Si4Ge3C in P-43m, neutral Ge vacancy, 32-atom cell, from the pure elements; PBE; defect formation energy 1.80 eV
D019 YAl3 in P63/mmc, neutral Al interstitial, 24-atom cell; r2SCAN; D(E) averaged from about 0.4 eV below to about 0.4 eV above E_F 0.268 states/eV per atom
BiBaO₂Br in I4mm, no. 107, (100) slab, slab thickness = 6.1 Å; HSE06; calculated smallest direct gap 2.678 eV
ordered Mg₀.₅Zn₀.₅O in C2/m, no. 12, (010) slab, slab thickness = 6.0 Å; PBEsol; calculated electronic band gap 1.00 eV; vs lab value: Mg0.5Zn0.5O (alloy, P63mc): band gap = 4.5 eV (film)
Cu₅Sn₂Te₇ in C2, no. 5, In atom occupying a Cu lattice site (site 2 of 3), In doping level: 10%; r2SCAN; D(E) averaged from about 0.4 eV below to about 0.4 eV above E_F 0.186 states/eV per atom
AlAg₂Li in Fm3̄m, no. 225, neutral Li-site vacancy, 32-atom host supercell; r2SCAN (remark: doubtful); D(E) averaged from about 0.4 eV below to about 0.4 eV above E_F 0.283 states/eV per atom
ordered RbO₃I₀.₅Br₀.₅ in R3m, no. 160, neutral interstitial I, 30-atom host supercell; PBEsol (remark: doubtful); M_tot per cell 0.500 Bohr magnetons; largest single-site spin moment (m_max) 0.079 Bohr magnetons
Al₂GaYN₄ in P4̄2m, no. 111, neutral Y-site vacancy, 32-atom host supercell; PBE; M_tot per cell 3.001 Bohr magnetons; largest single-site spin moment (m_max) 0.440 Bohr magnetons